First-principles data

compound & symmetry & system & theory & volume per atom [Å3/atom] & experimental value \\
\hline
In3Ga2P3As2 & R3m & at 4 GPa & SevenNet-0 (machine-learned potential) & 23.8 & - \\
InGa3Se3S & P3m1 & +1.5% uniaxial strain along [1-100] & PBE+D3(BJ) & 25.0 & - \\
PbGe & P63mc, No. 186 & - & LAK & 34.6 & - \\
tetragonal ruthenium sesquisilicide & - & biaxial ε_∥ = -0.75%, (001) plane & SevenNet-l3i5 (machine-learned potential) & 13.9 & unstrained Ru2Si3 (P-4c2): volume = 13.47 Å³/atom (diffraction) \\
Zr2CN & P-3m1 & - & GGA-PBEsol & 12.3 & - \\
antifluorite magnesium plumbide & - & - & GGA-PBEsol & 26.6 & volume = 26.62 Å³/atom (diffraction) \\
Sn3Ge3Si2 & Pmm2 & - & GGA-PBEsol & 26.3 & - \\
ordered MoS1.5Se0.5 & P-3m1, No. 164 & - & LDA & 17.7 & - \\
Sr2TiSnO6 & P4/mmm, No. 123 & at 4 GPa & GGA-PBEsol & 12.3 & - \\
YSc2N3 & P21/m, No. 11 & - & GGA-PBE & 12.6 & - \\
CoPtCu2 & Pmmm, No. 47 & - & EAM (force field) & 11.9 & - \\
alpha-lithium aluminum oxide & R-3m, No. 166 & uniaxial [1-100] strain of +1.6% & rigid-ion Morse (force field) & 8.0 & unstrained LiAlO2 (P41212): volume = 10.52 Å³/atom (diffraction) \\
SnCdS2 & P4/mmm & - & GGA-PBEsol & 21.6 & - \\
Sc2CoRuO6 & C2/m, No. 12 & - & GGA-PBE & 11.0 & - \\
L1₁-ordered PtCu & - & - & GGA-PBEsol & 13.5 & - \\
MnB2 & P6/mmm & at 20 GPa & GGA-PBEsol & 6.9 & MnB2 (P6/mmm) at ambient pressure: volume = 7.93 Å³/atom (diffraction) \\
CdZnS2 & P3m1 & - & LDA & 21.5 & - \\
AlB7N8 & Imm2, No. 44 & at 1.5 GPa & MACE-MPA-0+D3(BJ) (machine-learned potential) & 9.5 & - \\
TiSi4C5 & R3m & +2.4% biaxial strain in the (11-20) plane & MACE-MPA-0 (machine-learned potential) & 11.5 & - \\
KNbO3 & Pm-3m & - & GGA-PBE & 13.0 & KNbO3 (P4mm): volume = 12.98 Å³/atom (diffraction) \\
ordered Mg0.2Zn0.8S & R3m, No. 160 & biaxial ε_∥ = +1.5%, (0001) plane & GGA-PBE & 21.2 & - \\
CaF2 (calcium fluoride) & P42/mnm, No. 136 & - & PBE+D4 & 16.5 & CaF2 (Fm-3m): volume = 13.59 Å³/atom (diffraction) \\
Mg2TiSnO6 & R3 & - & GGA-PBE & 11.3 & - \\
ordered Ga0.4Al0.6N & R3m, No. 160 & - & PET-OMat-S (machine-learned potential) & 11.1 & - \\
ZrCl4 & P2/c & - & rev-vdW-DF2 & 27.1 & volume = 27.82 Å³/atom (diffraction) \\
BaCuNiAs2 & I-4m2, No. 119 & - & GGA-PBE & 20.8 & - \\
LiSbS2 & R3m & - & PET-MAD-S 1.6 (machine-learned potential) & 24.9 & - \\
ZnMgSeTe & P3m1 & - & r²SCAN & 27.8 & - \\
Ga3ScO6 & Cm, No. 8 & biaxial ε_∥ = -1.2%, (001) plane & GGA-PBE & 11.5 & - \\
TiMoN2 & R-3m & at 12 GPa & PET-OMAD-S (machine-learned potential) & 9.2 & - \\
Pt2PdNiSi4 & Pm, No. 6 & biaxial ε_∥ = +1%, (001) plane & PET-OMat-S (machine-learned potential) & 14.6 & - \\
fct CoPt & - & - & EAM (force field) & 12.9 & volume = 13.34 Å³/atom (diffraction) \\